DFT results

When HfAu2 (space group I4/mmm) is calculated with r2SCAN, the volumetric mass density is 17.27 g/cm³, the cohesive energy (E_coh) is 5.00 eV per atom and the N(EF) is 0.37 per eV per atom. We ran r²SCAN+U on K7Co8O16 (space group P4mm) and found that its average volume per atom is 14.7 A^3/atom. We ran HSE06 on LiGaSi2N4 (space group P21) and found that its average volume per atom is 9.9 A^3/atom. We ran r²SCAN+U fit to orders on RbMnCl4 (space group R-3) (transition: Curie) and found that its paramagnetic Curie temperature θp by total-energy mapping of magnetic orders is 395 K, its width of the magnon spectrum from mapping the energies of magnetic orders onto a spin model is 98 meV and its spin-wave stiffness D from energy mapping is 222 meV Å². When Cs2Ag2F9 (space group I-42m) is calculated with r2SCAN, the formation energy from the elements is -1.73 eV per atom. When NiPtTe (space group Pnma) is calculated with r2SCAN, the formation energy from the elements is -0.09 eV per atom. We ran r²SCAN+U on K2Co2O5 (space group C2/c) and found that its volumetric mass density is 3.26 g/cm³. When W2CoIr4Ga (space group P4/mmm) is calculated with r2SCAN, the formation energy from the elements is -0.28 eV per atom. We ran r2SCAN on Mo2NiB2 (space group P4/mbm) and found that its average volume per atom is 10.3 A^3/atom. Experiment gives Mo2NiB2 (Immm) a volume of 10.23 Å³/atom (diffraction). When FeNiSi2 (space group P21) is calculated with r2SCAN, the volumetric mass density is 6.59 g/cm³, the cohesive energy (E_coh) is 5.05 eV per atom and the N(EF) is 0.10 per eV per atom. When NiB (space group Pnma) is calculated with r2SCAN, the volumetric mass density is 7.29 g/cm³, the energy relative to competing phases is 10 meV per atom, the cohesive energy (E_coh) is 5.66 eV per atom and the N(EF) is 0.36 per eV per atom. In the lab, NiB (CrB type, Cmcm) shows a density of 7.13 g/cm³. When RbAlH2 (space group Cmcm) is calculated with HSE06, the theoretical minimum direct band gap is 1.64 eV, the volumetric mass density is 2.20 g/cm³ and the energy relative to competing phases is -8 meV per atom.